Computed values

When LuAuGe (P63mc) is calculated with PBE, the formation energy per atom is -0.75 eV atom⁻¹. When Bi2FeScO6 (R3) (fixed Bi2FeAlO6 cell) is calculated with r2SCAN, the magnetization M is 0.50 μ_B/atom. When Ca2Bi (I4/mmm) is calculated with PET-MAD-S 1.6 (machine-learned potential), the bulk modulus K is 31 GPa. We ran GW (G0W0 from PBE) on ordered AlP0.5As0.5 (R3m) (uniaxial strain ε = -1.5% along [0001]) and found that its calculated energy band gap is 2.05 eV. When Ru2Si (P63/mmc) is calculated with LDA, the mean atomic volume is 12.8 Å^3/atom. We ran r2SCAN+rVV10 on ordered Sn0.25Ge0.5Si0.25O2 (C2/m) and found that its average electron effective mass is 0.28 m0. We ran HSE06@PBE on Sn3S2Se4 (R3) (at 1 GPa) and found that its calculated direct gap Eg,dir is 1.468 eV. When Ge13Sn3 (Cm) is calculated with GFN1-xTB (tight binding), the mean atomic volume is 25.6 Å^3/atom. We ran HSE06 on CdSnO3 (cadmium metastannate) (Pnma) and found that its calculated energy band gap is 2.50 eV. As measured, it has a band gap of 3.0 eV (powder). We ran PBE on TiNb2V3Co6 (P63mc) and found that its magnetization M is 0.40 μ_B/atom. When Li2ZrMoO4 (P-6m2) (+1.5% biaxial strain in the (0001) plane) is calculated with MACE-MPA-0 (machine-learned potential), the strain-induced change in total energy is 5.081 meV/atom and the average in-plane stress (tensile positive) is 5.024 GPa. We ran PBE on Na3H6TaO7 (R3) (+2.4% biaxial strain in the (0001) plane) and found that its strain-induced change in total energy is 2.050 meV/atom and its average in-plane stress (tensile positive) is 1.500 GPa. When VPtNi (Imm2) is calculated with r2SCAN (remark: doubtful: it includes the strain energy of another functional's geometry), the formation energy per atom is -0.43 eV atom⁻¹. We ran r2SCAN on Ba2CrSeO6 (Fm-3m) and found that its largest single-site spin moment (m_max) is 3.080 Bohr magnetons. We ran PBE on cubic perovskite lanthanum aluminate (uniaxial strain ε = +3% along [110]) and found that its mean atomic volume is 11.3 Å^3/atom. In the lab, unstrained LaAlO3 (Pm-3m) shows a volume of 11.08 Å³/atom (diffraction). When SnHf3O8 (P3m1) (+1% (0001) biaxial strain) is calculated with LDA, the calculated direct gap Eg,dir is 3.817 eV.